| formula | space group | case | measured | theory | calculated bandgap [eV] |
|---|---|---|---|---|---|
| Na₂VO₂N | #36 | - | - | hybrid DFT (HSE06) | 3.61 |
| BaAl₂Te₄ | #125 | - | - | G0W0 with spin-orbit coupling | 2.64 |
| Tl₃BiCu₂Te₄ | #12 | - | - | r2SCAN+rVV10 | 0.60 |
| SrGa₂AsH₂ | #8 | - | - | DD-RSH-CAM with spin-orbit coupling | 1.51 |
| La₂Si₆O₁₅ | #167 | - | - | hybrid DFT (HSE06) | 6.83 |
| InSnF5 | P4 | - | - | hybrid DFT (HSE06) | 4.42 |
| Li₂PdPb | #216 | - | - | DFT (r2SCAN) | 0.00 |
| Ca₃SbN | #221 | - | - | hybrid DFT (HSE06) | 1.10 |
| Li₂HfO₃ | #15 | - | - | hybrid DFT (HSE06) | 6.06 |
| ReTe2 | F-43m | - | - | hybrid DFT (HSE06) | 0.62 |
| NaMgBi | #129 | - | - | hybrid DFT (HSE06) | 0.72 |
| GaSeCl | #58 | - | - | hybrid DFT (HSE06) | 3.51 |
| TiP-type ZrAs | - | - | band gap 0 eV (metallic, no gap) | DFT (PBEsol) | 0.00 |
| Ga₃AlO₆ | #146 | start: r²SCAN | Al0.5Ga1.5O3 (alloy, monoclinic beta, C2/m): band gap 5.15 eV (film, XPS energy loss onset) | GW (G0W0 from r2SCAN) | 6.08 |
| LiTl₂VO₄ | #36 | - | - | hybrid DFT (HSE06) | 4.20 |
| TiSnO₄ | #12 | - | - | hybrid DFT (HSE06) | 4.66 |
| Ba₄TiSn₃O₁₂ | #229 | - | - | hybrid DFT (HSE06) | 4.14 |
| NiAs-type CrSe | #194 | - | - | hybrid DFT (HSE06) | 0.00 |
| YBr₃(ClO₂)₂ | #12 | - | - | hybrid DFT (HSE06) | 2.74 |
| KY(TeO₃)₂ | #62 | - | - | hybrid DFT (HSE06) | 4.24 |
| Cs₃PO₄ | #160 | - | - | DFT (PBEsol) | 3.84 |
| Sr₂YSbO₆ | #225 | - | - | hybrid DFT (HSE06) | 5.50 |
| CaFe2O4-type SrIn₂O₄ | - | - | band gap 3.6 eV (tunnel structure) | an optimally tuned hybrid with spin-orbit coupling | 4.05 |
| Li₂SbO(PO₄) | #130 | - | - | DFT (r2SCAN) | 4.38 |